Simulation summary

## KMnO4 in Pnma, #62
r²SCAN+U results
magnetic moment: 0.00 μB/atom

## GdMnSi in P4/nmm, #129
r²SCAN results
remark: the magnetic order is undecided
magnetic moment: 2.62 μB/atom
observed: saturation moment per atom = 1.667 μB (magnetisation)

## AgCuZnCl4 in Pc, #7
GGA-PBEsol results
magnetic moment: 0.00 μB/atom

## SrCa3CdF10 in Cm, #8
r²SCAN+rVV10 results
magnetic moment: 0.00 μB/atom